First-principles data

[a Pourbaix diagram (r2SCAN+rVV10, with tabulated energies of ions and oxides)] ZnCdSe₂ (I-42d): max. ΔG_pbx (pH 13, −0.7 to 0.7 V) = 0.71 eV/atom